First-principles data

formula; symmetry; case; theory; remark; result; measured
CuCoCl3I; P1, #1; -; PET-OMat-S (machine-learned potential); without LO-TO splitting; maximum zone-center phonon frequency (no LO-TO splitting) 315 cm-1; -
CO2; P42/mnm; at 2 GPa; DFT (LDA); -; volume per atom 11 A^3/atom; CO2 (Pa-3) at ambient pressure: volume = 14.82 Å³/atom (150 K, diffraction)
Au6In5Bi; R32, #155; +1.5% [1-100] uniaxial strain; DFT-PBEsol; -; "DOS within ~0.4 eV of EF 0.369 states/eV per atom; energy relative to the unstrained structure 0.473 meV atom⁻¹; longitudinal stress in uniaxial tension (+) or compression (−) 0.525 GPa"; -
TiPdGe; P-62m; +2% uniaxial strain along [1-100]; DFT-PBEsol; -; volume per atom 15 A^3/atom; unstrained TiPdGe (P-62m): volume = 15.52 Å³/atom (293 K, diffraction)
RaMoF6; R-3m, #166; +1% (11-20) biaxial strain; hybrid DFT (HSE06); -; highest spin moment of any atom 1.725 μB; -
Mn2Fe4CoNi5; Pmm2, #25; -; DFT-PBEsol; -; "lattice constant a 2.449 Å; length of lattice vector b 3.516 Å; c 14.73 Å; calculated density 8.978 g/cm³; ⟨dNN⟩ 2.429 Å"; -
InScN2; P-3m1, #164; P-3m1 configuration, 50% heteroatomic pairs; SevenNet-0 (machine-learned potential); -; volume per atom 14 A^3/atom; -
CaCu2O3; Pmmn, #59; -1% (001) biaxial strain; DFT (LDA); -; theoretical energy band gap 0.0 eV; -
La3Al15Hf5O37; Cc, #9; -; DFT-PBEsol; doubtful: the cell isn't fully relaxed; electron effective mass m* 1.79 m₀; -
CaLa3Pt2Si2; P-1, #2; -; PET-MAD-S 1.6 (machine-learned potential); -; "Voigt–Reuss–Hill shear modulus 17.21 GPa; E_Hill 47.10 GPa; max. Γ phonon freq. (computed cell) 256.9 cm-1; ΔE relative to the Pm configuration 4.038 meV atom⁻¹; νH 0.368; polycrystalline longitudinal elastic wave velocity vl 3.337 km/s"; -
Ba2Ni2Pd2Sb3; I-4m2, #119; with the lattice vectors of Ba2Pt2Pd2Sb3; vdW-DF2; -; theoretical energy band gap 0.0 eV; -
Ca2CuO3; Immm, #71; at p = 10 GPa; WC; -; DOS within ~0.2 eV of EF 0.113 states/eV per atom; -